formula, space group, case, theory, remark, result, experiment
CdB2PbO6, "R-3, #148", -, r2SCAN, without LO-TO splitting, highest zone-center phonon 1223 cm-1, -
Na2PoI6, "I4/m, #87", -, MVS, -, electron effective mass 0.66 m_e, -
HSbS2, C2/m, -, BLYP+D3, -, formation energy -0.31 eV/atom, -
ordered In0.5Al0.5BP2, "Pmm2, #25", -, r2SCAN, -, lattice constant a 3.536 Å; lattice constant b 7.081 Å; lattice constant c 5.382 Å; density 3.541 g/cm³; mean distance to the nearest neighbour 2.147 Å, -
Ti5Mg, "P-6m2, #187", 10 GPa, HSE03, -, volume 16.5 Å³/atom, -
hexagonal MgB2, -, -, HSE12, -, density of states within about 0.4 eV of the Fermi level 0.165 states/eV per atom, -
RuPb2, I4/mcm, at 6 GPa, r2SCAN+SOC, -, volume 20.6 Å³/atom, -
In2Zr2N, "R-3m, #166", -, PET-MAD-S 1.6 (machine-learned potential), -, formation energy -1.00 eV/atom, -
Nb2AlN, P63/mmc, -, PET-OMat-S (machine-learned potential), -, formation energy -0.70 eV/atom, -
Cs2RuZnC6N6, Fm-3m, -, MACE-MPA-0 (machine-learned potential), -, bulk modulus 59 GPa, -
Sn4Se5S, P2/m, -, r2SCAN+D3(BJ), -, computed band gap 0.00 eV, -
MoVF6, "R-3, #148", -, HSE06, -, formation energy -2.97 eV/atom, -
ZnAu2AlBa, "I-4m2, #119", -, PBEsol, -, formation energy -0.55 eV/atom, -
YAgSSe, "R3m, #160", -, TASK, -, electron effective mass 0.89 m_e, -
Cu2RuW, "Amm2, #38", -, rev-vdW-DF2, -, volume 13.2 Å³/atom, -
ordered ZnS0.5Te0.5, "R3m, #160", -, LDA, doubtful: the gap is so narrow that the bands may be crossed or inverted, computed band gap 0.11 eV, ZnS0.5Te0.5 (alloy): band gap = 2.36 eV
AsOF, P-1, -, HSE06+D3, -, computed band gap 4.93 eV, -
Ga2O3, "Pbcn, #60", -1% axial strain in the [001] direction, HSE06, -, longest distance from O to its first shell of neighbours 2.148 Å; mean transverse strain 0.297 %, -
GaIn2LuO6, "P-6m2, #187", -, CAM-B3LYP, -, computed smallest direct gap 6.372 eV, -
VNi2, Immm, on the lattice of MoNi2, r2SCAN, -, resistivity at 300 K 23.2 μΩ cm, -
V8Rh, I4/mmm, "+2.4% uniaxial strain along [001], other dimensions held", r2SCAN, -, lowest optical phonon at the zone centre (negative if imaginary) 138.9 cm⁻¹, -
Ti3TaSi2Ge2, "Pmmm, #47", -, r2SCAN, -, volume 15.5 Å³/atom, -
Ag, Fm-3m, +0.75% biaxial strain in the (110) plane, HSE06, -, computed band gap 0.00 eV, "unstrained Ag (Fm-3m): band gap = 0 eV (a metal, no gap)"
HfSiC2, Pmn21, -, PET-OMAD-S (machine-learned potential), -, lowest optical phonon at the zone centre (negative if imaginary) 113.4 cm⁻¹, -